Calculated properties

formula  symmetry  case  method  remark  result  measured
PbCdS₂  Pmn2₁, #31  -  rSCAN  doubtful: it includes the strain energy of another functional's geometry  E_form -0.66 eV per atom  -
natroxalate (NaCO₂)  -  -1% uniaxial strain parallel to [010]  PET-OMAD-S (machine-learned potential)  -  strain-induced change in total energy 0.299 meV atom⁻¹; applied uniaxial stress (σ > 0 for tension) -0.797 GPa  -
WS2  -  sheet, +2% biaxial strain in its plane  PBE  -  calculated lowest direct band-gap energy E_dir 1.568 eV  -
PdNi₃Ge₂Si₂  Pm, #6  -  r2SCAN  -  E_form -0.37 eV per atom  -
TiW2NbO8  P2/m  -  r2SCAN  -  mean density of states in a window of roughly ±0.4 eV centred on EF 0.479 states/eV per atom  -
hcp Al  P63/mmc  -2.4% biaxial strain in the (0001) plane  PBEsol  -  frequency of the lowest Γ-point optical mode (negative values denote imaginary frequencies) 138.7 cm⁻¹  -
HfAu₂  I4/mmm, #139  -  PBEsol  -  atomic volume 17.9 A^3/atom  -
Ga3N2Bi  I-4m2  -  PET-OMAD-S (machine-learned potential)  -  atomic volume 16.8 A^3/atom  -
rhombohedral Ba₂BiSbO₆  -  (10-10) in-plane biaxial strain of +0.8%  MACE-MPA-0 (machine-learned potential)  -  atomic volume 16.4 A^3/atom  unstrained Ba2BiSbO6 (R-3): volume 15.66 Å³/atom (diffraction)
spinel MgY₂S₄  -  -  PET-OMat-S (machine-learned potential)  -  atomic volume 24.9 A^3/atom  -
NaGe₅  P-42₁m, #113  +1% uniaxial strain parallel to [110]  r2SCAN  -  a-axis length 5.644 Å; c 7.833 Å; density 5.139 g/cm3; mean nearest-neighbour distance 2.545 Å; shortest bond length from Na to its first coordination sphere 2.762 Å; longest Na–X distance (X = first-shell neighbor) 3.260 Å  -
HfTa₃NbC₅  Imm2, #44  (001) in-plane biaxial strain of -0.75%  PBE  -  a-axis length 3.164 Å; b-axis lattice constant 4.476 Å; c 16.01 Å; density 12.81 g/cm3; mean nearest-neighbour distance 2.232 Å; shortest bond length from Nb to its first coordination sphere 2.238 Å  -